Simulation summary

Crystal & Space group & Case & Theory & Result & expt. \\
\hline
hexagonal RhSeCl & #186 & - & r2SCAN+rVV10 & atomic volume 21 Å³/atom & - \\
rhombohedral SrCu$_4$As$_2$ & #166 & - & DFT-LDA & atomic volume 16 Å³/atom & volume 17.08 Å³/atom (diffraction) \\
cubic FeCoGaGe & #216 & double counting: fixed, kelvin: 600 & PBEsol+DMFT at 600 K with a fixed double counting & magnetic-ion share of the DMFT DOS at the gap edge where that share is smaller (0 if gapless or if a wide band sets the gap) 0.0 % & - \\
KMnO2 & P21/m & - & r2SCAN+U+rVV10 & ρ 3.95 g/cm3 & - \\